1. TiTa4Fe5 in P4/mmm, -2.4% biaxial strain in the (001) plane: EAM (force field) ΔE vs. the undeformed cell 3.867 meV per atom, average of the two in-plane principal stresses (tension taken as positive) -1.548 GPa
2. tetragonal Cr₅TiTl₂ in P4̄m2: PET-OMat-S (machine-learned potential) B0 77 GPa
3. tetragonal Cr₄N₃ in I4/mmm: DFT (r2SCAN) electronic DOS in a window of about ±0.2 eV centered on the Fermi energy 0.612 states/eV per atom, spin polarization ratio near the Fermi energy 39.53 %, maximum local spin moment 3.003 μB
4. trigonal AlH₆KOs in P312: MS2 electron effective mass 0.87 m_e
5. trigonal BiBr₆CsSn in P3̄1c: DFT (LDA) calculated band-gap energy 2.31 eV
6. trigonal HfLaO₆Sb in P312: DFT-PBEsol V/N 14.2 A^3/atom
7. cubic AlPtTcTi in F4̄3m: vdW-DF2 E_form -0.84 eV per atom
8. rhombohedral Pt₅Zn₃ in R3̄m, constrained to the Pt₅Au₃ lattice: DFT (r2SCAN) average nearest-neighbor distance ⟨dNN⟩ 2.824 Å, mean Zn-site bond distance (CN = 12) 2.832 Å
9. tetragonal Pt₃VZn₂ in P4/mmm, +1.6% isotropic strain within the (001) plane: DFT (r2SCAN) (001) out-of-plane strain -1.922 %
10. rhombohedral C₃N₂Sc₆ in R3̄m: hybrid DFT (HSE06) E_form -0.93 eV per atom
11. tetragonal Cu₃Ti₂ in P4/nmm, +3.6% isotropic strain within the (001) plane: r²SCAN+D3(BJ) electronic DOS in a window of about ±0.2 eV centered on the Fermi energy 0.349 states/eV per atom, spin polarization ratio near the Fermi energy -6.84 %, maximum local spin moment 0.305 μB, ΔE vs. the undeformed cell 25.32 meV per atom, average of the two in-plane principal stresses (tension taken as positive) 8.283 GPa
12. tetragonal ordered HgS₀.₂₅Se₀.₂₅Te₀.₅ in I4̄, +2.4% isotropic strain within the (100) plane: N12 ΔE vs. the undeformed cell 4.085 meV per atom, average of the two in-plane principal stresses (tension taken as positive) 0.894 GPa
13. rhombohedral Ni₄Pt₃ in R3: AM05 electronic DOS in a window of about ±0.2 eV centered on the Fermi energy 1.582 states/eV per atom, spin polarization ratio near the Fermi energy -60.37 %, maximum local spin moment 0.715 μB
14. monoclinic InLa₂O₆Sc in P2₁/c, 3 GPa: DFT (r2SCAN) electron effective mass 0.65 m_e
15. V5S2Se4Te4 in P3m1: rev-vdW-DF2 calculated density 5.934 g/cm³, average nearest-neighbor distance ⟨dNN⟩ 2.522 Å, cell length a 3.423 Å, c-axis length 31.57 Å, mean V-site bond distance (CN = 6) 2.548 Å
16. Ti4Ag3 in I4/mmm: DFT-PBEsol electronic DOS in a window of about ±0.2 eV centered on the Fermi energy 0.589 states/eV per atom
17. rhombohedral Cl₂F₆Ru in R3̄: DFT (LDA) (remark: doubtful: the average over energy may be far from the value at the Fermi level itself, and can even change the other way) electronic DOS in a window of about ±0.2 eV centered on the Fermi energy 0.721 states/eV per atom
18. HfTaFe4 in P-3m1: optB86b-vdW+SOC magnetization M 0.97 μB per atom
19. cubic Mo₇Ni in Im3̄m: DFT (r2SCAN) V/N 15.1 A^3/atom
20. tetragonal Ni₆PTi in P4/mmm: DFT (r2SCAN) calculated band-gap energy 0.00 eV
21. Al2B6N5P3 in P3m1, +2% uniaxial strain along [1-100]: SevenNet-0 (machine-learned potential) ΔE vs. the undeformed cell -12.70 meV per atom, axial stress under uniaxial loading (tensile positive) -5.110 GPa
22. phi-AgIn₂ in I4/mcm, uniaxial strain ∥ [110]: +0.5%: hybrid DFT (HSE06) calculated band-gap energy 0.00 eV; vs lab value: unstrained AgIn2 (C16, I4/mcm): band gap = 0 eV (a metal, no gap)
23. monoclinic BaCs₂Te₄Zn₂ in C2/m: BEEF-vdW E_form -1.03 eV per atom
24. Au3Cu in Pm-3m, +2% biaxial strain in the (110) plane: r²SCAN+D3(BJ) (remark: doubtful) electronic DOS in a window of about ±0.2 eV centered on the Fermi energy 0.315 states/eV per atom, ⟨vF⟩ 9.204 10⁵ m/s
25. monoclinic AgCu₂Ru in P2/m: OFR2 V/N 13.4 A^3/atom
26. Ti2WMn3 in P4/mmm: vdW-DF-cx calculated band-gap energy 0.00 eV
27. CaTiAs2O8 in C2/m: HSE06+BSE median photon energy of the optical transitions 7.772 eV
28. HfZrIr2Co2In2 in P-4m2, -2.4% biaxial strain in the (001) plane, other dimensions held: DFT-PBEsol electronic DOS in a window of about ±0.2 eV centered on the Fermi energy 0.474 states/eV per atom, spin polarization ratio near the Fermi energy 29.06 %, maximum local spin moment 0.865 μB, magnetocrystalline anisotropy per atom (positive favours an easy axis over an easy plane) -0.066 meV per atom, Ku -0.693 MJ/m³, orbital magnetic moment of the most magnetic element 0.019 μB
29. orthorhombic BiNbTi₂Zr₄ in Amm2: DFT (r2SCAN) E_form -0.05 eV per atom
30. monoclinic Ta₇W₃ in C2/m, constrained to the Nb₃Ta₇ lattice: DFT-PBEsol electronic DOS in a window of about ±0.2 eV centered on the Fermi energy 1.007 states/eV per atom
31. palmierite-type Ba₃O₈V₂, -2% isotropic strain within the (0001) plane: DFT-PBEsol calculated Eg (direct) 3.923 eV; vs lab value: unstrained Ba3O8V2 (R-3m): band gap = 3.57 eV (powder, UV-vis diffuse reflectance)
32. rhombohedral Mo₆Ti₇ in R3̄m, +1.5% isotropic strain within the (0001) plane: OFR2 electronic DOS in a window of about ±0.4 eV centered on the Fermi energy 1.149 states/eV per atom